{"formula": "cubic VPt₇", "sg": "Fm-3m", "xc": "r²SCAN", "average volume per atom [A^3/atom]": 15.2}
{"formula": "Sc2MnTeO8", "sg": "Cmmm", "case": "spins alternating (010) planes", "xc": "GGA-PBEsol", "average volume per atom [A^3/atom]": 11.2}
{"formula": "triclinic Fe₄Sb₄Se₃S", "sg": "P1", "xc": "r²SCAN", "average volume per atom [A^3/atom]": 17.6}
{"formula": "tetragonal LaNi₂S₄", "sg": "I4₁/a", "case": "no spin", "xc": "r²SCAN", "average volume per atom [A^3/atom]": 19.3}
{"formula": "hexagonal Sc₃Zr₃MnSb₂", "sg": "P-62m", "case": "at 3 GPa", "xc": "PET-OMat-S (machine-learned potential)", "average volume per atom [A^3/atom]": 21.2}
{"formula": "hexagonal CoPtCu₆", "sg": "P-6m2", "xc": "LDA", "average volume per atom [A^3/atom]": 11.5}
{"formula": "Pd2PtGa2", "sg": "C2", "xc": "GGA-PBEsol", "average volume per atom [A^3/atom]": 15.2}
{"formula": "hexagonal PbCdSe₂", "sg": "P6₃mc", "case": "-3% uniaxial strain along [11-20]", "xc": "LDA", "average volume per atom [A^3/atom]": 28.6}
{"formula": "tetragonal C₈H₃₂N₄O₁₆P₄", "sg": "I-4", "xc": "HSE06+D3(BJ)", "average volume per atom [A^3/atom]": 8.7}
{"formula": "Mo4IrCoSi2", "sg": "P-4m2", "xc": "r²SCAN", "average volume per atom [A^3/atom]": 14.0}
{"formula": "orthorhombic PdNi₂B", "sg": "Cmcm", "case": "+0.5% biaxial strain in the (001) plane", "xc": "r²SCAN", "average volume per atom [A^3/atom]": 10.3}
{"formula": "tetragonal Pb₂CdSTe₂", "sg": "I4/mmm", "xc": "r²SCAN", "average volume per atom [A^3/atom]": 31.4}
{"formula": "Heusler ZrCo₂Sn", "xc": "WC", "average volume per atom [A^3/atom]": 15.0, "measured": "volume = 15.13 Å³/atom (diffraction)"}
{"formula": "cubic CrFe₂Pd", "sg": "Fm-3m", "xc": "GGA-PBEsol", "remark": "not the ground state; doubtful", "average volume per atom [A^3/atom]": 12.2}
{"formula": "C6H3I3", "sg": "P212121", "case": "at 3 GPa", "xc": "rVV10", "average volume per atom [A^3/atom]": 15.7, "measured": "C6H3I3 (P212121) at ambient pressure: volume = 18.62 Å³/atom (161 K, diffraction)"}
{"formula": "rhombohedral LaAlS₃", "sg": "R-3c", "xc": "GGA-PBEsol", "average volume per atom [A^3/atom]": 19.9}